First-principles data

compound & space group & case & method & result & experimental value \\
\hline
PtZnZr$_2$ & P4mm & - & MACE-MPA-0 (machine-learned potential) & elastic constant C44 54.97 GPa; Poisson's ratio (Hill average) 0.360; longitudinal speed of sound in a polycrystal 4.254 km/s; transverse speed of sound in a polycrystal 1.989 km/s; elastic Debye temperature 251.1 K & - \\
GePb$_3$S$_4$ & P4/mmm & - & LDA & elastic constant C44 21.95 GPa; Poisson's ratio (Hill average) 0.261; longitudinal speed of sound in a polycrystal 3.989 km/s; transverse speed of sound in a polycrystal 2.269 km/s; elastic Debye temperature 263.5 K & - \\
GaN$_2$Y & P4/mmm & - & PBEsol & elastic constant C44 101.5 GPa & - \\
LaNaSe$_8$W$_2$ & I$\bar{4}$ & - & PET-OMat-S (machine-learned potential) & elastic constant C44 8.26 GPa; Poisson's ratio (Hill average) 0.364; longitudinal speed of sound in a polycrystal 2.741 km/s; transverse speed of sound in a polycrystal 1.266 km/s; elastic Debye temperature 138.5 K & - \\
WC & F-43m & - & PBE & elastic constant C44 22.39 GPa; Poisson's ratio (Hill average) 0.444; longitudinal speed of sound in a polycrystal 4.913 km/s; transverse speed of sound in a polycrystal 1.554 km/s; elastic Debye temperature 224.4 K & WC (P-6m2): Poisson's ratio = 0.21 (ceramic), longitudinal speed of sound = 7.18 km/s (ceramic, 98.5% dense, sound velocity measurement), transverse speed of sound = 4.4 km/s (ceramic, 98.5% dense, sound velocity measurement), Debye temperature = 453 K \\
Ru4BiP & P4mm & - & PET-OMat-S (machine-learned potential) & elastic constant C44 32.05 GPa; Poisson's ratio (Hill average) 0.385; longitudinal speed of sound in a polycrystal 4.236 km/s; transverse speed of sound in a polycrystal 1.831 km/s; elastic Debye temperature 242.7 K & - \\
Al$_2$GaInS$_6$ & P$\bar{3}$m1 & - & MACE-MPA-0 (machine-learned potential) & elastic constant C44 39.38 GPa; Poisson's ratio (Hill average) 0.337; longitudinal speed of sound in a polycrystal 6.045 km/s; transverse speed of sound in a polycrystal 2.994 km/s; elastic Debye temperature 367.8 K & - \\
As$_2$Ga$_3$N & I$\bar{4}$m2 & constrained to the Al$_3$NAs$_2$ lattice & PET-OMat-S (machine-learned potential) & elastic constant C44 60.60 GPa; Poisson's ratio (Hill average) 0.280; longitudinal speed of sound in a polycrystal 5.464 km/s; transverse speed of sound in a polycrystal 3.019 km/s; elastic Debye temperature 381.0 K & - \\